Computed values

DFT-r2SCAN predicts that BiPbLi (space group P4/nmm, #129) has an average volume per atom of 27.3 Å³ per atom.
DFT-PBEsol gives CrS (space group P6_3/mmc, #194) (remark: not the ground state) an average volume per atom of 13.4 Å³ per atom. Experiment gives it a volume of 14.81 Å³/atom (diffraction).
PET-OMat-S (machine-learned potential) predicts that GaBNSb (space group P3m1, #156) (+1.2% biaxial strain parallel to (0001)) has an average volume per atom of 15.9 Å³ per atom.
DFT-r2SCAN predicts that AlMnSi (space group Pnma, #62) has an average volume per atom of 11.8 Å³ per atom.